First-principles data

PBEsol predicts that In3Al2GaSb3As3 (Cm) has a mass density of 5.126 g cm⁻³, a mean nearest-neighbor separation of 2.610 Å, an a-axis lattice constant of 7.461 Å, a unit cell dimension b of 12.92 Å, a c-axis length of 7.535 Å and a conventional-cell β of 109.3 degrees. PBE predicts that tetragonal YBaCuFeO$_{5}$ (P4mm) (-1.5% biaxial strain in the (001) plane) has a cell volume per atom of 13.0 A^3/atom. PBE+D3(BJ) predicts that Mo3ReS8 (Pmm2) (+1.5% strain along [010], no Poisson relaxation) has a DOS near E$_{F}$ (about ±0.4 eV) of 0.239 states/eV per atom. LDA gives tetragonal Ta$_{2}$Nb$_{2}$CN$_{3}$ (I4/mmm) (+3% biaxial strain in the (001) plane) a DOS near E$_{F}$ (about ±0.2 eV) of 0.497 states/eV per atom. PBE+D3(BJ) gives trigonal InB$_{3}$N$_{3}$P (P3m1) a mass density of 4.027 g cm⁻³, a mean nearest-neighbor separation of 1.817 Å, an a-axis lattice constant of 2.685 Å, a c-axis length of 14.55 Å and an average distance from the In site to its 3 nearest neighbors of 2.252 Å. PBEsol predicts that ZnMnS2 (P3m1) has a total magnetic moment per atom of 1.25 μ_B/atom. LDA predicts that monoclinic Sn$_{2}$Ge$_{2}$SSe$_{3}$ (Pm) (+3.6% shear strain between [010] and [001]) has a calculated minimum direct band gap of 0.844 eV. CHGNet 0.3.0+D3(BJ) (machine-learned potential) gives rhombohedral InSe (R3m) a cell volume per atom of 29.1 A^3/atom. PBE gives tetragonal TiHfCN (P4/mmm) a formation energy of -1.37 eV/atom. In the lab, unstrained WS2 (hexagonal, P63/mmc) shows a = 3.155, c = 12.35 Å and a density of 7.5 g/cm³ (298 K). PBE+D3(BJ) gives WS2 (P63/mmc) (+1.6% biaxial strain in the (0001) plane) an a-axis lattice constant of 3.204 Å, a c-axis length of 12.07 Å, a mass density of 7.674 g cm⁻³, a mean nearest-neighbor separation of 2.418 Å, a distance from sulfur to the closest atom in its first coordination shell of 2.418 Å and a longest S bond length in the first coordination shell of 2.418 Å. SevenNet-0 (machine-learned potential) gives trigonal KAuSeO$_{6}$ (P312) (remark: without LO-TO splitting) a highest Γ-point phonon frequency of 629 cm⁻¹. MACE-MPA-0 (machine-learned potential) gives hexagonal PdS (P6$_{3}$mc) (remark: doubtful: it relaxed to a cell whose proportions differ from the given one's by over 8%) a bulk modulus B$_{0}$ of 82 GPa. In the lab, unstrained Sr2CuO3 (Immm) shows a volume of 14.54 Å³/atom (diffraction). PBE predicts that orthorhombic Sr$_{2}$CuO$_{3}$ (Immm) (-1.6% biaxial strain in the (001) plane) has a cell volume per atom of 14.6 A^3/atom. PBE+D3(BJ) predicts that hexagonal NbSSe (P$\bar{6}$m2) has a cell volume per atom of 19.3 A^3/atom. PBEsol gives trigonal ZnSiN$_{2}$ (P3m1) an a-axis lattice constant of 3.044 Å, a c-axis length of 5.210 Å, a mass density of 4.826 g cm⁻³ and a mean nearest-neighbor separation of 1.781 Å. Experiment gives Si3N4 (Fd-3m) at ambient pressure a band gap of 4.85 eV (powder, soft X-ray emission and absorption). GFN1-xTB (tight binding) gives γ-Si$_{3}$N$_{4}$ (Fd$\bar{3}$m) (at 3 GPa) a calculated minimum direct band gap of 4.601 eV. PBE+U predicts that Mn2Sb2Sn4O13 (Imm2) has a cell volume per atom of 13.3 A^3/atom. SevenNet-0 (machine-learned potential) predicts that cubic Si$_{4}$GeC$_{3}$ (P$\bar{4}$3m) (-1% biaxial strain in the (110) plane) has a cell volume per atom of 12.6 A^3/atom. PET-OMat-S (machine-learned potential) predicts that ZnZr2 (I4/mmm) has a cell volume per atom of 20.5 A^3/atom. GFN1-xTB (tight binding) predicts that Ru3IrO8 (Cmmm) (+1% biaxial strain in the (010) plane) has a cell volume per atom of 10.9 A^3/atom. r²SCAN gives Sr3MnFeO6 (R-3c) a maximum spin magnetic moment on a single atom of 3.720 μB. PET-MAD-S 1.6 (machine-learned potential) gives TaNbC2 (P-6) (-1.6% biaxial strain in the (0001) plane) a cell volume per atom of 12.0 A^3/atom. PBE gives tetragonal Ba$_{4}$Al$_{2}$TaNbO$_{12}$ (I4/mmm) an elastic modulus C$_{44}$ of 116.8 GPa. LDA predicts that orthorhombic InGaPSb (Pmm2) (+2% biaxial strain in the (001) plane, other dimensions held) has a total energy per atom referenced to zero strain of 8.589 meV per atom and an average in-plane stress (σ$_{xx}$ + σ$_{yy}$)/2 (tensile > 0) of 2.510 GPa. LDA predicts that monoclinic In$_{3}$Al$_{3}$PAs$_{5}$ (Cm) (-4.5% uniaxial strain along [001]) has a hole effective mass m$_{h}$* harmonically averaged over directions of 0.119 m_0. r²SCAN predicts that Li4CTe6O (P-62m) (remark: doubtful: it includes the strain energy of another functional's geometry) has a formation energy of -0.31 eV/atom. PBEsol0 gives trigonal ordered Si$_{0.5}$Ge$_{0.5}$ (P3m1) a calculated minimum direct band gap of 1.679 eV. As measured, Rb2SnCl6 (Fm-3m) has a volume of 28.94 Å³/atom (diffraction). PBEsol gives vacancy-ordered double perovskite Rb$_{2}$SnCl$_{6}$ (Fm$\bar{3}$m) a cell volume per atom of 28.5 A^3/atom. As measured, LiCl (NaCl structure, Fm-3m) has a Young's modulus of 47.97 GPa (polycrystal, 298 K, Voigt-Reuss-Hill average of single-crystal constants, from single-crystal elastic constants). As measured, LiCl (rock salt, Fm-3m) has a shear modulus of 19.26 GPa (295 K, Hill average of measured single-crystal constants, ultrasonic pulse) and a Poisson's ratio of 0.248 (295 K, Hill average of single-crystal constants, ultrasonic pulse). SevenNet-0 (machine-learned potential) gives zincblende LiCl a modulus of rigidity (Hill average) of 7.62 GPa, a VRH Young's modulus of 20.49 GPa, an elastic modulus C$_{11}$ of 27.35 GPa, an elastic modulus C$_{12}$ of 19.12 GPa, an elastic modulus C$_{44}$ of 11.51 GPa and an isotropic Poisson ratio (VRH) of 0.344. AM05 gives tetragonal Ba$_{3}$ZrTi$_{2}$O$_{9}$ (P4mm) (at 15 GPa) a cell volume per atom of 12.4 A^3/atom. PBE+D3(BJ) predicts that hexagonal SnVS$_{2}$Se$_{2}$ (P$\bar{6}$m2) has a mass density of 5.469 g cm⁻³, a mean nearest-neighbor separation of 2.560 Å, an a-axis lattice constant of 3.456 Å, a c-axis length of 11.50 Å and an average distance from the Sn site to its 6 nearest neighbors of 2.701 Å. PBEsol predicts that CuAu-ordered GaAlAs2 (P-4m2) has a frequency of the lowest Γ-point optical mode (negative values denote imaginary frequencies) of 83.43 cm⁻¹.